Calculated properties

Calculations on NbMo2TaS8 in P-6m2 (at p = 4 GPa) with r²SCAN+D3(BJ) yield an a-axis length of 3.213 Å, a cell parameter along the c axis of 23.47 Å, a theoretical density of 5.718 g/cc, a mean nearest-neighbor separation of 2.419 Å, a distance from sulfur to the closest atom in its first coordination shell of 2.403 Å and a maximum distance from S to its first-shell neighbors of 2.436 Å.

With DFT-PBEsol, we obtain for CoCu3 in Cmmm ((001) plane strained biaxially by +3%, remaining dimensions unchanged) a magnetic moment of 0.34 Bohr magnetons per atom.

With DFT-PBEsol, we obtain for a free-standing 2D crystal of WMoS4 (ΔL/L0 = +6% along the in-plane direction orthogonal to a shortest lattice vector, other dimensions clamped) a mean nearest-neighbor separation of 2.402 Å, a vertical height h between the lowest and highest atoms of 3.060 Å, a distance from sulfur to the closest atom in its first coordination shell of 2.400 Å and a maximum distance from S to its first-shell neighbors of 2.454 Å.

Calculations on a sheet of Ge2SbAlS5 (+1.6% biaxial strain in its plane) with RPBE (remark: doubtful) yield an ionization potential (IP) of 4.90 eV.

With DFT-PBEsol, we obtain for HfZr3O8 in Pmm2 ((010) plane strained biaxially by +3%, remaining dimensions unchanged) a calculated band gap Eg of 3.92 eV.

With DFT-PBEsol, we obtain for Cs2SiF6 in Fm-3m an average volume per atom of 19.2 Å3/atom. When Cs2SiF6 (Fm-3m) is measured, the volume is 19.52 Å³/atom (diffraction).

With revPBE, we obtain for hcp Hf in P63/mmc a calculated band gap Eg of 0.00 eV. As measured, Hf (P63/mmc) has a band gap of 0 eV (hcp, a metal, no gap).

With PBE+D3(BJ), we obtain for gray Se (-0.5% isotropic strain within the (0001) plane) (remark: doubtful: it relaxed to a cell whose proportions differ from the given one's by over 8%) an average volume per atom of 24.3 Å3/atom. In experiments on unstrained Se (P3121), the volume is 26.10 Å³/atom (diffraction).

Calculations on rutile MoO2 with DFT-PBEsol (remark: doubtful: the cells may be in different spin or electronic states, so their differences needn't come from the stated change) yield an average volume per atom of 11.2 Å3/atom. In experiments on MoO2 (P42/mnm), the volume is 11.02 Å³/atom (diffraction).

With HSE06@PBE, we obtain for Be10ZnCdO12 in P1 (+3% isotropic strain within the (010) plane) a calculated band gap Eg of 4.70 eV.

With PBE+D3(BJ), we obtain for MgCdCl4 in P2/m (remark: without LO-TO splitting) a highest Γ-point phonon frequency of 300 cm^-1.

Calculations on Nb3Se4 in P63/m (on the lattice of Nb3Te4) with vdW-DF yield a mean density of states in a window of roughly ±0.4 eV centred on EF of 0.701 states/eV per atom.

Calculations on InGaS3 in P63/mmc with DFT-r2SCAN yield a hole effective mass (harmonic mean over directions) of 0.124 mₑ.

With DFT-PBE, we obtain for IrV3O6 in R3m (-1.5% isotropic strain within the (0001) plane) an average volume per atom of 21.1 Å3/atom.

Calculations on Sb10Te3 in R-3m (+1.5% biaxial strain in the (0001) plane) with DFT-PBEsol yield a mean density of states in a window of roughly ±0.4 eV centred on EF of 0.210 states/eV per atom, a strain energy per atom of 3.492 meV/atom and an average in-plane normal stress (+ tensile, − compressive) of 1.247 GPa.

With DFT-r2SCAN, we obtain for antiperovskite Sr3SnO in Pm-3m a Hill-averaged shear modulus GH of 39.69 GPa, a modulus of elasticity (Hill average) of 93.67 GPa, an elastic stiffness coefficient c11 of 97.07 GPa, an elastic stiffness coefficient c12 of 24.63 GPa and an elastic stiffness coefficient c44 of 42.19 GPa.

With revTPSS, we obtain for B2 IrAl in Pm-3m (at p = 4 GPa) an average volume per atom of 13.2 Å3/atom.

Calculations on SnSiO4 in P2 with PET-OMAD-S+D3(BJ) (machine-learned potential) yield an average volume per atom of 13.3 Å3/atom.

With DFT-PBEsol, we obtain for orthorhombic AgAlO2 (+2.4% isotropic strain within the (010) plane) an a-axis length of 5.479 Å, a b-axis lattice constant of 6.710 Å, a cell parameter along the c axis of 5.578 Å, a theoretical density of 5.404 g/cc, a mean nearest-neighbor separation of 1.906 Å and a distance from silver to the closest atom in its first coordination shell of 2.303 Å. As measured, AgAlO2 (Pna21) has a = 5.431, b = 6.98, c = 5.375 Å (diffraction, on the paper's own axes).

Calculations on a free-standing 2D crystal of CrPCl (uniaxial strain of +1% in the sheet plane, transverse to the shortest primitive vector) with DFT-PBEsol yield a calculated band gap Eg of 0.71 eV.

Calculations on BaSrTi2O6 in P4mm (-0.8% isotropic strain within the (001) plane) with PET-MAD-S 1.6+D3(BJ) (machine-learned potential) yield an average volume per atom of 12.2 Å3/atom.

With DFT-PBEsol, we obtain for Ta3VO10 in Amm2 an average volume per atom of 16.3 Å3/atom.

Calculations on Ti3PtAl4 in Pm with WC yield a mean density of states in a window of roughly ±0.2 eV centred on EF of 0.672 states/eV per atom.

With DFT (LDA), we obtain for GeAs2STe3 in R3m (at the lattice parameters of GeSb2STe3) (remark: doubtful: the gap is so narrow that the bands may be crossed or inverted) a calculated smallest direct gap of 0.086 eV.